| crystal | symmetry | system | experimental value | theory | remark | result |
|---|---|---|---|---|---|---|
| TiNb2C2 | R-3m | - | - | r2SCAN | - | bulk modulus 236 GPa |
| FeSi (110) | C2/m | - | - | r2SCAN | - | surface energy 1.9 J/m² |
| O2Si | P2/m | - | O2Si (P42/mnm): optical gap = 8.75 eV (single crystal, 290 K, optical absorption threshold) | HSE06 | - | computed least direct gap 7.42 eV |
| Mg7O10Zn3 | Cmmm | - | - | HSE06 | - | volume 9 Å³ per atom |
| CaLaN4Th2 | P2/m | - | - | r2SCAN | - | computed band gap 0.0 eV |
| Cs3GdO6Sc2 | P6_3/mcm | - | - | r2SCANh | - | computed band gap 3.7 eV |
| TaCu3Po3Se | Pma2 | - | - | r2SCAN | - | shear modulus 21 GPa; Young's modulus 52 GPa |
| MgNd2O6Si | P2_1/c | - | - | r2SCAN | 4f moments left out | net moment 0.0 μB per atom |
| Zr10Ga4Sn3 | P31m | - | - | r2SCAN | - | density 7.12 g/cm³; energy above competing phases 63 meV/atom; cohesive energy 5.19 eV/atom; states at Fermi level 1.01 per eV per atom |
| P2S8Zn3 | P-4n2 | - | - | r2SCAN | - | energy of formation -0.6 eV per atom |
| C2NaZr6 | R-3m | He_i | - | r2SCAN | - | binding energy of one added He atom -0.88 eV; volume that one added He atom takes up 9.8 Å³; change of the cell's net moment with one He atom added -0.48 μB |
| Cl2LiPZn2 | I-4m2 | - | - | HSE06 | - | net moment 0.0 μB per atom |
| HfI8Zr | P2 | - | - | HSE06 | - | computed least direct gap 2.92 eV; computed band gap with spin-orbit coupling 2.57 eV |
| HfMg2N3 | C2/m | - | - | r2SCAN | - | shear modulus 106 GPa; Young's modulus 263 GPa |
| Li11Ga4C24 | P-3m1 | - | - | r2SCAN+rVV10 | - | mean surface energy of the equilibrium shape 0.63 J/m²; flatness of the equilibrium shape 6.71; formation energy of a 5 nm particle 0.011 eV per atom |
| AgC2KN2 | P-31c | - | volume = 23.02 Å³/atom (diffraction) | r2SCAN | - | volume 23 Å³ per atom |
| Co2CuHfInSn2Ta2 (102) | Amm2 | - | - | r2SCAN | - | surface energy 1.1 J/m² |
| Hf4N5 (310) | I4/m | - | - | r2SCAN | - | surface energy 1.4 J/m² |
| BGdS3 | Pna2_1 | - | - | r2SCAN | - | volume 20 Å³ per atom |
| C4Sc4TeW | R-3m | - | - | r2SCAN | - | computed band gap 0.0 eV |
| Ba2NaS4SiSr2 | P-42m | neutral V_S | - | r2SCAN | - | change of the net moment by a vacancy 0.00 μB |
| KSb2Sn2 | R-3m | - | - | r2SCAN+rVV10, with faces that a learned potential relaxed and DFT didn't | - | formation energy of a 5 nm particle, from slabs that a learned potential relaxed and DFT didn't -0.139 eV per atom |
| B3CuNa2O9Y2 | Ima2 | - | - | r2SCAN | - | net moment 0.0 μB per atom |
| Mn4SiP3 | Pm | - | - | r2SCAN | - | volume 13 Å³ per atom |
| As7Se18Tb19 | P1 | - | - | HSE06 | 4f levels left out | computed band gap 0.9 eV |
| KMoO6Ta | Cc | - | - | r2SCAN | - | energy of formation -2.6 eV per atom |
| Fe2Mn2Si2TiW | I-42d | - | - | r2SCAN | - | energy of formation -0.3 eV per atom |
| Mg7GeV15O31(OH) | P1 | - | - | r2SCAN+U | - | shear modulus 65 GPa; Young's modulus 172 GPa |
| Cu2GeS2Te2Zn (010) | P1 | - | - | r2SCAN+rVV10 | - | surface energy 0.6 J/m² |
| ThCr4C4 | I4/m | - | - | r2SCAN | - | shear modulus 108 GPa; Young's modulus 270 GPa |
| Ba2CuSi3 | P6/mmm | - | - | r2SCAN+rVV10 | - | density 4.70 g/cm³; energy above competing phases -61 meV/atom; cohesive energy 4.35 eV/atom; states at Fermi level 0.26 per eV per atom |
| Mg4ZnO5 | I4/mmm | - | - | HSE06 | - | energy of formation -2.5 eV per atom |